First-principles data

| formula | space group | system | method | result | experiment |
|---|---|---|---|---|---|
| TiVB6 | Cm, no. 8 | - | SOGGA | density of states within about 0.2 eV of the Fermi energy 0.210 states/eV per atom | - |
| CsPbBr3 | P4/mbm | -2% uniaxial strain along [001] | PET-MAD-S 1.6 (machine-learned potential) | volume per atom 40.3 Å³ per atom | unstrained CsPbBr3 (Pnma): volume 39.66 Å³/atom (293 K, diffraction) |